First-principles data

We ran r2SCAN on Ca<sub>3</sub>Al<sub>2</sub>N<sub>4</sub> (C2/c) and found that its volume per atom is 13 Å³ per atom. Experimentally, it has a volume of 13.42 Å³/atom (293 K, diffraction).

We ran r2SCAN+rVV10 on 1T-ZrTe2 (P-3m1) and found that its volume per atom is 31 Å³ per atom.

When θ-alumina is calculated with r2SCAN, the volume per atom is 9 Å³ per atom. Experimentally, it has a volume of 9.37 Å³/atom (diffraction).

We ran r2SCAN on a random solid solution of Cr<sub>2.25</sub>Ta<sub>0.75</sub>B<sub>4</sub> (Immm) and found that its volume per atom is 9 Å³ per atom.

When alpha-technetium trichloride is calculated with r2SCAN+rVV10, the volume per atom is 25 Å³ per atom. In the lab, it shows a volume of 24.70 Å³/atom (140 K, diffraction).

When Co<sub>2</sub>Se<sub>2</sub>BrCl (Pmm2) is calculated with r2SCAN+rVV10, the volume per atom is 20 Å³ per atom.